Computed values

A 2D sheet of ZrS2 was studied in LAK, where its VBM depth below vacuum equals 7.0 eV.

Cr4Cs2O9 (P4_2/m) was studied in PBE+U, where its a-axis lattice constant equals 5.877 Å and its c lattice constant equals 15.22 Å.

Within PBE, WAs (P63mc) is found to have an electronic density of states near the Fermi level (within about 0.2 eV) of 0.991 states/eV per atom and an average band velocity magnitude at EF of 3.351 10⁵ m/s.

Sr2H3I (P-3m1) (-2% uniaxial strain along [1-100]) was studied in LDA, where its calculated Eg^dir equals 2.272 eV.

SiGe (P3m1) was studied in optB88-vdW, where its incompressibility equals 71 GPa.

Within PBEsol, ZrPbO3 (P4mm) is found to have a calculated Eg^dir of 2.548 eV.

pyrochlore Zr2Lu2O7 was studied in PBE0, where its calculated Eg^dir equals 4.628 eV.

Within PBE, Nb2TaC3 (P2/m) (on the lattice of TaNb2N3) is found to have an electronic density of states near the Fermi level (within about 0.4 eV) of 0.329 states/eV per atom.

Sn5In (F222) was studied in LDA (remark: doubtful: it includes the strain energy of another functional's geometry), where its E_form equals 0.0 eV/atom.

Within PBEsol, Al5GaSb3As3 (Pm) (+1.5% uniaxial strain along [001]) is found to have a strain energy of 1.862 meV atom⁻¹ and a tension-positive uniaxial stress of 1.559 GPa.

Within PBEsol, SnSi2 (Imma) is found to have a volume of 24 A^3/atom.

Ru11Mo (R32) was studied in PBE, where its calculated energy gap equals 0.0 eV.

Within PBE, Ti2Nb2Co5Ni (P4/mmm) is found to have a volume of 13 A^3/atom.

BiMg14LiO16 (P4/mmm) (-2% biaxial strain in the (001) plane) was studied in PET-OMat-S (machine-learned potential), where its volume equals 10 A^3/atom.

Within PBEsol, InSc3Y2N6 (P3m1) (on the lattice of Y2Sc3GaN6) is found to have a calculated Eg^dir of 1.013 eV.

perovskite MgGeO3 (Pnma) (+1% biaxial strain in the (001) plane) was studied in LDA, where its strain energy equals 2.508 meV atom⁻¹ and its mean biaxial stress (tension positive) equals 4.389 GPa.

Within r2SCAN, Zr3N4 (I-43d) is found to have a volume of 16 A^3/atom.

In experiments on TaYO4 (M' monoclinic, P2/c), a = 5.295, b = 5.46, c = 5.108 Å (300 K, P2/a setting, powder XRD, on the paper's own axes) and the density is 7.55 g/cm³ (lightly doped phosphor). Within PBEsol, M'-TaYO4 (P2/c) (-0.5% biaxial strain in the (100) plane) is found to have an a-axis lattice constant of 5.121 Å, a unit-cell edge length b of 5.395 Å, a c lattice constant of 5.260 Å, a D_calc of 7.681 g/cc, an avg. NN distance rNN of 1.977 Å and a d_min(Ta–first shell) of 1.875 Å.

VInPb2O6 (Pmm2) (-1% biaxial strain in the (001) plane) was studied in LDA, where its calculated energy gap equals 1.1 eV.

Within MACE-MPA-0 (machine-learned potential), Co6AlTi (P4/mmm) is found to have a Voigt–Reuss–Hill shear modulus of 55.30 GPa, a Hill Young's modulus EH of 149.9 GPa, an elastic modulus C11 of 226.8 GPa, an elastic modulus C12 of 123.2 GPa, an elastic modulus C13 of 166.6 GPa and an elastic modulus C33 of 183.3 GPa.

Ga2InAlP3As (Ima2) was studied in GFN1-xTB (tight binding), where its volume equals 23 A^3/atom.

Within PBE+D3(BJ), TlMg4Sb (R-3m) is found to have an electronic density of states near the Fermi level (within about 0.2 eV) of 0.224 states/eV per atom.

When unstrained TiBaO3 (Pm-3m) is measured, the band gap is 3.41 eV (thermal gap from high-temperature equilibrium conductivity (above 600 C), conductivity minimum vs PO2). cubic TiBaO3 (Pm-3m) (-1% biaxial strain in the (001) plane) was studied in GW (G₀W₀@PBE), where its calculated Eg^dir equals 3.167 eV.

Within PBE, ZnMnOTe (P3m1) (+2% biaxial strain in the (0001) plane) is found to have an out-of-plane strain normal to (0001) of -1.623 %.